DFT results

boron carbide (B4C) (Cm) was studied in BEEF-vdW, with its ensemble's spread, where its E_form equals -0.11 eV/atom. As measured, B4C (R-3m) has a formation enthalpy of -17.1 kcal/mol, or -0.148 eV/atom (298 K).
Within BLYP, L12 trinickel silicide is found to have a V/N of 11.3 Å3/atom.
iron oxychloride (FeOCl) (Pmmn) was studied in optB86b-vdW, where its cell length a equals 3.351 Å, its lattice parameter b equals 3.661 Å and its length of lattice vector c equals 7.830 Å. Measurements on it find a = 3.302, b = 3.78, c = 7.917 Å (diffraction, on the paper's own axes).
211 MAX phase Ta2AlC was studied in GGA-PBEsol, where its V/N equals 14.1 Å3/atom.